Calculated properties

| Crystal | Space group | System | Method | Remark | Formation energy [eV per atom] | experimental value |
|---|---|---|---|---|---|---|
| zircon-type EuVO4 | - | - | DFT (PBEsol) | - | -2.80 | - |
| Ni31Si12 | P321 | - | vdW-DF2 | - | -0.27 | formation enthalpy = -1850 kJ/mol |
| Ru2TiSi | Fm-3m | - | DFT (PBEsol) | - | -0.92 | - |
| skutterudite CoAs3 | - | - | revTPSS | - | -0.32 | - |
| BeTe | F-43m | - | r2SCAN+rVV10, corrected for spin-orbit coupling | - | -0.45 | - |
| zinc-blende GaSb | - | - | DFT (PBE) | - | -0.16 | formation enthalpy = -41.8 kJ/mol (298 K) |
| 3R-ZrCl2 | - | - | rev-vdW-DF2 | - | -1.88 | ZrCl2 (phase not stated): formation enthalpy = -1.734 eV/atom (298.15 K) |
| A15 V3Ga | - | - | MS2 | - | -0.24 | - |
| Bi2ZnB2O7 | Pba2 | - | DFT (PBE) | - | -1.78 | - |
| AlB2-type VB2 | P6/mmm | - | rev-vdW-DF2 | - | -0.75 | formation enthalpy = -203.67 kJ/mol, or -0.70363 eV/atom (298 K) |
| CdMoTeO6 | P-42_1m | - | BLYP | - | -1.57 | - |
| rock-salt BaO | Fm-3m | - | BEEF-vdW, with its ensemble's spread | - | -2.63 | formation enthalpy = -548 kJ/mol (quoted experimental value) |
| 1T-HfTe2 | - | - | r2SCAN+D4 | - | -0.99 | - |
| chalcopyrite CuGaSe2 | - | - | revTPSS | - | -0.39 | formation enthalpy = -316.6 kJ/mol |
| EuIr2Si2 | I4/mmm | - | HSE06+D3 | - | -1.11 | - |
| MoPt2-type VPt2 | Immm | - | optB86b-vdW | - | -0.56 | formation enthalpy = -111.6 kJ/mol (direct synthesis calorimetry at 1473 K) |
| rock-salt TmAs | Fm-3m | - | MS2 | - | -1.57 | formation enthalpy = -72.8 kcal/mol, or -1.58 eV/atom (NaCl structure) |
| Bi2MnTe4 | R-3m | - | vdW-DF3-opt2 | - | -0.16 | - |
| alpha-GeTe | R3m | - | HSEsol | - | -0.06 | formation enthalpy = -49.5 kJ/mol, or -0.2565 eV/atom (powder, 298 K) |
| half-Heusler HfPdSn | F-43m | - | DFT-LDA | - | -0.78 | - |
| AlB2-type ScB2 | - | - | PBE0 | - | -0.89 | formation enthalpy = -307 kJ/mol (298 K, solute-solvent drop calorimetry) |
| monoclinic TaNi3 | - | - | optB86b-vdW | - | -0.38 | - |
| Hf5Sn3 | P6_3/mcm | - | OFR2 | - | -0.41 | - |
| hexagonal PtSn | - | - | DFT-LDA | - | -0.60 | formation enthalpy = -117 kJ/mol (NiAs type, 298 K) |
| beta-YF3 | - | - | BLYP | - | -4.26 | formation enthalpy = -1718.8 kJ/mol (298 K) |
| CsInTe2 | C2/c | - | BLYP | - | -0.83 | - |
| B2 ScAg | Pm-3m | - | DFT-LDA | - | -0.33 | formation enthalpy = -52.5 kJ/mol |
| HfB2O5 | P2_1/c | - | rev-vdW-DF2 | - | -2.97 | - |
| SbAs | R3m | - | DFT-LDA | - | -0.01 | - |
| CuAl2-type FeGe2 | - | - | r2SCAN+D4 | - | 0.07 | - |
| GdIn3 | Pm-3m | r²SCAN-relaxed geometry | RPA | from fcc In | -0.48 | - |
| tetragonal Ni3P | - | - | BEEF-vdW, with its ensemble's spread | - | -0.41 | formation enthalpy = -50.2 kcal/mol (298 K) |